Calculations on WMoN2 (C2/m, No. 12) with PBE yield an average volume per atom of 10.1 Å³ per atom.
Calculations on CuSnO2 (P4mm) (-0.5% biaxial strain in the (001) plane) with rev-vdW-DF2 yield an average volume per atom of 16.0 Å³ per atom.
With Tersoff (force field), we obtain for SiGe (R-3m, No. 166) (+0.5% biaxial strain in the (0001) plane) an average volume per atom of 21.4 Å³ per atom.
With PBE, we obtain for zincblende cadmium telluride (F-43m, No. 216) an average volume per atom of 36.2 Å³ per atom. Experimentally, CdTe (F-43m) has a volume of 34.01 Å³/atom (diffraction).
Calculations on Hf2Ta3WC6 (C2, No. 5) (-1% uniaxial strain along [100]) with PBE yield an average volume per atom of 11.4 Å³ per atom.
With GFN1-xTB (tight binding), we obtain for Si3C (P3m1) (at 4.5 GPa) an average volume per atom of 15.7 Å³ per atom.
Calculations on bismuth telluride (R-3m, No. 166) (at 4.5 GPa) with SevenNet-0+D3(BJ) (machine-learned potential) yield an average volume per atom of 30.9 Å³ per atom. When Bi2Te3 (R-3m) at ambient pressure is measured, the volume is 33.95 Å³/atom (diffraction).
Calculations on CsCl-type LiPd (Pm-3m, No. 221) with PBE yield an average volume per atom of 13.4 Å³ per atom. As measured, LiPd (Pm-3m) has a volume of 13.19 Å³/atom (diffraction).
Calculations on RbBiRu2O6 (P4/mmm) with vdW-DF2 yield an average volume per atom of 13.6 Å³ per atom.
With r²SCAN, we obtain for TiVC2 (R-3m) (+2% biaxial strain in the (11-20) plane) an average volume per atom of 9.8 Å³ per atom.
Calculations on Heusler MnRu2Si (+1.5% biaxial strain in the (001) plane) with PET-OMat-S (machine-learned potential) yield an average volume per atom of 13.1 Å³ per atom.
With PBE, we obtain for LaAl4 (I4/mmm) an average volume per atom of 21.3 Å³ per atom.
Calculations on A15 Nb3Ge (Pm-3n) with PBE yield an average volume per atom of 17.2 Å³ per atom. Experimentally, it has a volume of 17.25 Å³/atom (diffraction).
Calculations on MnFeCo3Ni3 (P-4m2, No. 115) (at 12 GPa) with MEAM (force field) yield an average volume per atom of 10.7 Å³ per atom.
Calculations on ZrSi2C2Sn (P3m1, No. 156) with rev-vdW-DF2 yield an average volume per atom of 15.1 Å³ per atom.
With PET-OMAD-S (machine-learned potential), we obtain for In2Hf2O5Se2 (I4/mmm, No. 139) (at 4 GPa) an average volume per atom of 16.4 Å³ per atom.
Calculations on Ag3Cu3Sn2 (Pm, No. 6) with PET-OMat-S (machine-learned potential) yield an average volume per atom of 17.1 Å³ per atom.
With PBEsol, we obtain for Al2CoCu (P4/mmm, No. 123) (+1.6% uniaxial strain along [110]) an average volume per atom of 12.1 Å³ per atom.
Calculations on Ta6C2N (P312, No. 149) (-1.5% biaxial strain in the (0001) plane) with MACE-MPA-0 (machine-learned potential) yield an average volume per atom of 13.6 Å³ per atom.
Calculations on W2SSe3 (C2/m, No. 12) (+2% biaxial strain in the (100) plane) with MACE-MPA-0+D3(BJ) (machine-learned potential) yield an average volume per atom of 20.6 Å³ per atom.
With PET-OMAD-S (machine-learned potential), we obtain for Ge3Si3N8 (Imm2, No. 44) (+0.75% uniaxial strain along [100]) an average volume per atom of 9.1 Å³ per atom.
With MACE-MPA-0 (machine-learned potential), we obtain for NbTiN2 (P4/mmm) an average volume per atom of 10.3 Å³ per atom.
With PBEsol, we obtain for Ag2In2SeTe3 (C2, No. 5) (-2.4% biaxial strain in the (001) plane) an average volume per atom of 30.7 Å³ per atom.
Calculations on WSiGe (P3_212, No. 153) (+1.5% uniaxial strain along [0001]) with PBEsol yield an average volume per atom of 14.2 Å³ per atom.
Calculations on K2TaNbO6 (Pm, No. 6) with PBEsol yield an average volume per atom of 12.7 Å³ per atom.
Calculations on SnVGe2 (P-4m2, No. 115) with PBEsol yield an average volume per atom of 25.3 Å³ per atom.
Calculations on Mg4As2S (P3m1, No. 156) (P3m1 order with 25% unlike pairs) with PBEsol yield an average volume per atom of 26.4 Å³ per atom.
Calculations on Zr4TiN5 (C2/m, No. 12) (-1.5% biaxial strain in the (001) plane) with PET-OMat-S (machine-learned potential) yield an average volume per atom of 11.5 Å³ per atom.
With PET-MAD-S 1.6 (machine-learned potential), we obtain for AuB3Sb3 (Pm, No. 6) an average volume per atom of 22.1 Å³ per atom.
With rev-vdW-DF2, we obtain for AlB4N4P (Cm, No. 8) an average volume per atom of 11.3 Å³ per atom.
Calculations on rhenium (P6_3/mmc, No. 194) with PBEsol yield an average volume per atom of 14.5 Å³ per atom.
With PBEsol, we obtain for NbMo3N4 (P-6m2) (-2% biaxial strain in the (10-10) plane) an average volume per atom of 9.8 Å³ per atom.